Simulation summary

Within r²SCAN, LaCo2B2 in I4/mmm (+0.8% biaxial strain parallel to (001)) is found to have an out-of-plane strain ε_⊥ for the (001) orientation of -0.624 %. Within GGA-PBE, Li2Fe2PAs in P4mm (spin polarization neglected) is found to have a V/N of 14 Å3/atom. L12 LaSn3 was studied in GGA-PBE (remark: doubtful), where its electronic DOS in a window of about ±0.2 eV centered on the Fermi energy equals 0.619 states/eV per atom. Nb4Pd3P8 in P-4m2 (at 6 GPa) was studied in GGA-PBE, where its electronic DOS in a window of about ±0.4 eV centered on the Fermi energy equals 0.407 states/eV per atom. Hf3NbN4 in P4/mmm was studied in GGA-PBE, where its electronic DOS in a window of about ±0.2 eV centered on the Fermi energy equals 0.343 states/eV per atom. Within GGA-PBEsol, K2PO3F in Pnma (+1.2% uniaxial strain along [100]) is found to have an energy difference ΔE with respect to the unstrained lattice of 0.155 meV atom⁻¹ and a stress along the uniaxial loading direction (positive for tension) of 0.473 GPa. Within EAM (force field), WAl5 in P6322 is found to have a V/N of 17 Å3/atom. Experimentally, Pt3Fe (Pm-3m) has an ordered moment of 3.3 μB (for Fe). Within GGA-PBE, L12 Pt3Fe in Pm-3m (remark: not the ground state) is found to have an electronic DOS in a window of about ±0.2 eV centered on the Fermi energy of 1.075 states/eV per atom, an average v_F of 3.189 10⁵ m/s, a spin polarisation in the vicinity of the Fermi level of -34.51 % and a maximum site-projected spin moment of 3.224 Bohr magnetons. Within GGA-PBEsol, PbZn4S5 in R3m is found to have a m_e* of 1.00 m₀. Ba3ZrSn2O9 in Cmmm was studied in rigid-ion Morse (force field) (remark: without LO-TO splitting), where its highest optical phonon frequency at Γ equals 855 cm^-1. MoCoSi in F-43m was studied in LDA, where its net spin moment equals 0.0 Bohr magnetons per atom. Al4Te2SeS in P3m1 was studied in PBEsol+D3, where its m_e* equals 0.43 m₀. ZnCdHgSe3 in P3m1 was studied in HSE06, where its computed band gap equals 0.9 eV. As measured, Nb (Im-3m) has a volume of 18.07 Å³/atom (diffraction). Within revPBE, Nb in Im-3m is found to have a V/N of 18 Å3/atom. In the lab, SnO2 (rutile, P42/mnm) shows a band gap of 3.8 eV (powder, UV-vis-NIR diffuse reflectance). Within HSE06@PBE, anatase-type SnO2 is found to have a computed band gap of 3.2 eV. RbSrLaWO6 in F-43m was studied in GGA-PBE (remark: without LO-TO splitting), where its highest optical phonon frequency at Γ equals 831 cm^-1. Within PET-OMat-S (machine-learned potential), In2Ga2PAs2Sb in Pmm2 (uniaxial [001] strain of +0.8%) is found to have a V/N of 27 Å3/atom. When LiNbO3 (R-3c) is measured, the volume is 10.29 Å³/atom (diffraction). Within GGA-PBEsol, paraelectric LiNbO3 is found to have a V/N of 11 Å3/atom. Within PET-MAD-S 1.6 (machine-learned potential), Mg4SSe2Te in P3m1 is found to have a C44 of 14.98 GPa, a Poisson's ratio (Voigt–Reuss–Hill average) of 0.337, an isotropic aggregate V_P of 4.633 km s⁻¹, a transverse sound velocity v_t of the polycrystalline aggregate of 2.298 km s⁻¹ and an elastic Debye temperature θ_D of 255.7 K. Within GGA-PBE, Hf4ZrCN4 in R3m (+2.4% uniaxial strain along [1-100], other dimensions held) is found to have an average nearest-neighbour interatomic distance of 2.275 angstrom, a shortest Zr nearest-neighbour distance of 2.315 angstrom and a longest center-to-vertex distance in the Zr coordination polyhedron of 2.403 angstrom. Within GGA-PBEsol, RuCoGeSi in P4mm (on the lattice of RuIrGeSi) is found to have a ⟨ρλ⟩ (orientational average) of 16.06 10⁻¹⁶ Ω m², a resistivity–mean free path product in the basal plane of 14.08 10⁻¹⁶ Ω m² and a ρλ along the c-axis of 22.33 10⁻¹⁶ Ω m². Within r²SCAN, MgMnSSe in R3m (remark: not the ground state) is found to have a directionally averaged hole effective mass (harmonic mean) of 0.607 m₀ and a maximum site-projected spin moment of 4.373 Bohr magnetons. Measurements on Sn3N4 (γ, spinel, Fd-3m) find a band gap of 1.55 eV. Sn3N4 in I-43d was studied in r²SCAN, where its computed band gap equals 0.7 eV. Within GGA-PBE, In4S3Se3 in R32 (remark: doubtful) is found to have a Voigt–Reuss–Hill shear modulus of 17.59 GPa, a polycrystalline Young's modulus (Hill) of 48.25 GPa, a C11 of 95.89 GPa, a C12 of 60.11 GPa, a C13 of 40.65 GPa and a C33 of 90.36 GPa. Within PET-OMat-S (machine-learned potential), cubic Ba2BiTaO6 in Fm-3m (+0.5% biaxial strain in the (110) plane) is found to have a V/N of 16 Å3/atom. Within HSE06@PBE, Bi6Te5Se in P3m1 (-1% biaxial strain parallel to (0001)) (remark: doubtful: the step to a band edge, which was taken from another method's bands, may not hold here) is found to have a computed band gap of 0.2 eV. Ga2AlP3 in Imm2 (+2.25% shear strain between [001] and [100]) was studied in GGA-PBEsol, where its computed band gap equals 1.4 eV. Within GGA-PBE, IrMn in P4/mmm (uniaxially strained by +3% along [110], zero transverse strain) (remark: doubtful) is found to have a maximum site-projected spin moment of 1.343 Bohr magnetons. Ba2PbGeF12 in C2/m was studied in HSE06@PBE, where its computed band gap equals 5.7 eV. TlAlBi2 in P4/mmm was studied in WC (remark: doubtful: the k-mesh, or the interpolation on it, may be too coarse), where its electronic DOS in a window of about ±0.2 eV centered on the Fermi energy equals 0.440 states/eV per atom and its average v_F equals 6.594 10⁵ m/s. Ba2MnFeO6 in P4/mmm was studied in GGA-PBEsol, where its formation energy from the elements equals -2.1 eV/atom. Measurements on unstrained Ni3Fe (Pm-3m) find a saturation moment per atom of 1.183 μB (magnetic induction). Within AM05, L12 Ni3Fe in Pm-3m (+2.4% biaxial strain parallel to (001)) is found to have a net spin moment of 1.2 Bohr magnetons per atom.